Computed values

vdW-DF2 gives Sr3In (P4/mmm) an electronic density of states near the Fermi level (within about 0.2 eV) of 1.077 states/eV per atom, a Fermi-surface average of v_F of 3.250 10⁵ m/s, a Drude plasma energy ħω_p averaged over directions of 3.107 eV, a basal-plane Drude plasma energy ħω_p of 3.284 eV, a bare c-axis plasma frequency ω_p,c of 2.720 eV and a mean ρ_0 × λ over crystal directions of 22.94 10⁻¹⁶ Ω m².

HSE predicts that Y2Pt3Cu (R-3m) (remark: doubtful: it includes the strain energy of another functional's geometry) has a heat of formation of -1.08 eV per atom.

DFT-LDA gives BeTe (P42/mnm) (pressure: 1 GPa) a V/N of 22.1 Å³ per atom.

PET-MAD-S 1.6 (machine-learned potential) gives SnCdS2 (P3m1) a lowest zone-centre optic mode frequency (negative when imaginary) of 41.77 cm^-1.

DFT-LDA predicts that orthorhombic SiS2 has a calculated direct band gap of 2.897 eV.

Stillinger-Weber (force field) predicts that ordered ZnS0.2Se0.8 (R3m) (biaxial ε_∥ = +2.4%, (11-20) plane) has a V/N of 22.8 Å³ per atom.

r²SCAN gives La6InAgZn4 (I4/mmm) (remark: without LO-TO splitting) a highest optical phonon frequency at Γ of 131 cm^-1.

r²SCAN gives Tl3TeBr (C2/m) (biaxial ε_∥ = +3%, (100) plane) (remark: without LO-TO splitting) a highest optical phonon frequency at Γ of 101 cm^-1.

r²SCAN gives Ta2Ru (P-3m1) (remark: without LO-TO splitting) a highest optical phonon frequency at Γ of 207 cm^-1.

r²SCAN gives BaCu4As2 (Cmmm) (+2.4% biaxial strain in the (100) plane) (remark: without LO-TO splitting) a highest optical phonon frequency at Γ of 259 cm^-1.

r²SCAN predicts that Mg2CdHg4S7 (R3m) has a calculated direct band gap of 0.533 eV.

PET-MAD-S 1.6 (machine-learned potential) predicts that Zr3WIn2C2 (P3m1) (remark: without LO-TO splitting) has a highest optical phonon frequency at Γ of 599 cm^-1.

DFT-LDA gives AgHg2InSe2S2 (Fmm2) a heat of formation of -0.34 eV per atom.

PET-MAD-S 1.6 (machine-learned potential) predicts that W2Nb2GeSi7 (P4mm) has a heat of formation of -0.33 eV per atom.

rVV10 gives GeSbSe3 (R-3) (remark: without LO-TO splitting) a highest optical phonon frequency at Γ of 294 cm^-1.

r²SCAN predicts that NbPdZn2 (P4/mmm) has an electronic density of states near the Fermi level (within about 0.2 eV) of 0.398 states/eV per atom, a Fermi-surface average of v_F of 5.448 10⁵ m/s, a Drude plasma energy ħω_p averaged over directions of 5.343 eV, a basal-plane Drude plasma energy ħω_p of 5.564 eV, a bare c-axis plasma frequency ω_p,c of 4.870 eV and a mean ρ_0 × λ over crystal directions of 11.68 10⁻¹⁶ Ω m².

DFT-LDA predicts that Hf2NiGa (P4/mmm) has a V/N of 16.0 Å³ per atom.

r²SCAN predicts that SiGe4C (Cm) has an average nearest-neighbor distance for silicon atoms of 2.359 Å and an average nearest-neighbor distance for germanium atoms of 2.135 Å.

r2SCAN+D4 predicts that Rb2Zn2OSe2 (C2/m) (remark: doubtful: it includes the strain energy of another functional's geometry) has a heat of formation of -1.29 eV per atom.

rVV10 gives Ti3S4Se2 (P3m1) (on the lattice of Ge3S4Se2) (remark: without LO-TO splitting) a highest optical phonon frequency at Γ of 339 cm^-1.

GGA-PBEsol gives half-Heusler ScPdBi (F-43m) a V/N of 22.1 Å³ per atom.

PET-OMat-S (machine-learned potential) gives PdSe (P42/mmc) (pressure: 3 GPa) a V/N of 21.5 Å³ per atom. Measurements on PdSe (P42/mbc) at ambient pressure find a volume of 19.50 Å³/atom (153 K, diffraction).

r²SCAN predicts that Zr2Au3 (P4/nmm) has a V/N of 19.2 Å³ per atom.

r2SCAN+D4 gives KAgO2 (C2/c) (biaxial ε_∥ = +0.5%, (001) plane) (remark: without LO-TO splitting) a highest optical phonon frequency at Γ of 598 cm^-1.

r2SCAN+D3(BJ) predicts that rhombohedral Sb2Te3 (under uniaxial strain of -1.6% in the [1-100] direction) has an elastic strain energy of 1.544 meV atom⁻¹ and an applied uniaxial stress (σ > 0 for tension) of -0.934 GPa.

BEEF-vdW predicts that YLuCo2C2 (Fmmm) has an electronic density of states near the Fermi level (within about 0.4 eV) of 0.650 states/eV per atom, a spin polarization near the Fermi level of -29.25 %, a maximum local spin moment of 0.517 μ_B and a mixing energy relative to YCoC and LuCoC in the P42/mmc structure of 2.857 meV atom⁻¹.

PET-OMat-S (machine-learned potential) predicts that ordered RbLiTe0.5Se0.5 (Imma) has a V/N of 30.3 Å³ per atom.

DFT-LDA predicts that PbS2 (I4/mcm) (under uniaxial strain of +2.4% in the [100] direction) has a V/N of 22.2 Å³ per atom.

HSE gives VRuIr2O8 (Immm) (remark: doubtful: the cells may be in different spin or electronic states, so their differences needn't come from the stated change) an electronic density of states near the Fermi level (within about 0.4 eV) of 0.143 states/eV per atom.

r2SCAN+rVV10 predicts that Ba2CoIr3Cu2 (Pm) (remark: doubtful: it includes the strain energy of another functional's geometry) has a heat of formation of -0.12 eV per atom.

r²SCAN gives TaTi2 (Cmmm) a heat of formation of 0.13 eV per atom.

AM05 predicts that YZr2N3 (I4/mmm) has a V/N of 12.5 Å³ per atom.